Benchmark for hexagonal ZnTe (P63mc)

Volume
- calculated, PET-OMAD-S+D3(BJ) (machine-learned potential): 26.97 Å³/atom
- calculated, PET-OMAD-S (machine-learned potential): 28.02 Å³/atom
- calculated, DFT (LDA): 27.01 Å³/atom
- calculated, DFT-PBEsol: 27.94 Å³/atom
- calculated, BEEF-vdW: 30.23 Å³/atom
- calculated, SCAN+rVV10: 27.83 Å³/atom
- calculated, PET-MAD-S 1.6+D3(BJ) (machine-learned potential): 27.97 Å³/atom
- calculated, DFT-PBE: 29.53 Å³/atom
- calculated, DFT-r2SCAN: 28.58 Å³/atom
- calculated, RPBE: 30.59 Å³/atom
- calculated, MS2: 27.9 Å³/atom
- calculated, RPBE+D3: 28.79 Å³/atom
- calculated, SevenNet-0+D3(BJ) (machine-learned potential): 28.24 Å³/atom
- calculated, CHGNet 0.3.0 (machine-learned potential): 29.64 Å³/atom
- lab: 27.59 Å³/atom (diffraction)

Lattice constant a
- calculated, DFT (LDA): 4.235 Å
- calculated, DFT-HSE06: 4.334 Å
- calculated, DFT-r2SCAN: 4.312 Å
- calculated, DFT-PBEsol: 4.28 Å
- calculated, DFT-PBE: 4.36 Å
- lab: 4.27 Å (diffraction)
- lab: 4.31 Å (wurtzite, 298 K)

Lattice constant c
- calculated, DFT-r2SCAN: 7.1 Å
- calculated, DFT-PBE: 7.174 Å
- calculated, DFT-PBEsol: 7.046 Å
- calculated, DFT-HSE06: 7.129 Å
- calculated, DFT (LDA): 6.978 Å
- lab: 7.09 Å (hexagonal high-temperature form, high-temperature form, above 430 C)